compound	space group	system	theory	remark	result	lab value
Cd3Se2Te	P63mc	-	r2SCAN+D4	doubtful: it includes the strain energy of another functional's geometry	energy relative to the P3m1 ordering with 33% unlike pairs 0.020 meV per atom	-
trigonal Al3As2Sb	P3m1, trigonal	-	PET-OMAD-S+D3(BJ) (machine-learned potential)	without LO-TO splitting	maximum zone-center phonon frequency (no LO-TO splitting) 377 cm⁻¹	-
fluorite O2Ti	Fm-3m, cubic	at a pressure of 6 GPa	HSE	-	calculated smallest valence-to-conduction band gap at the same k-point 3.401 eV	O2Ti (anatase, I41/amd) at ambient pressure: smallest direct gap = 3.98 eV (experiment quoted from earlier work)
rhombohedral CHfN4Ti4	R3m, rhombohedral	(0001) plane strained biaxially by -0.75%	PET-OMat-S (machine-learned potential)	-	volume per atom 10.1 Å3/atom	-
monoclinic NbO8Ti3	C2/m, monoclinic	(100) plane strained biaxially by +1.2%	r²SCAN	-	strain energy 2.942 meV per atom; average in-plane stress (σ_xx + σ_yy)/2 (tensile > 0) 3.829 GPa	-
cubic BaNbO6SrZr	F-43m, cubic	-	GGA-PBEsol	-	volume per atom 13.8 Å3/atom	-
tetragonal N2NbZr	P4/mmm, tetragonal	-	GGA-PBE	-	density of states N(E) averaged over approximately E_F ± 0.2 eV 0.446 states/eV per atom; mean Fermi speed 8.182 10⁵ m/s	-
orthorhombic BiBrSe	Pnma, orthorhombic	-	PBE+D3(BJ)	-	a 8.216 Å; b-axis lattice constant 4.108 Å; c lattice constant 10.38 Å; density 6.973 g cm⁻³; ⟨d_NN⟩ 2.863 Å; minimum first-shell distance around Br 3.073 Å	a = 8.214, b = 4.108, c = 10.477 Å (powder XRD, on the paper's own axes), density = 6.94 g/cm³ (298 K, X-ray)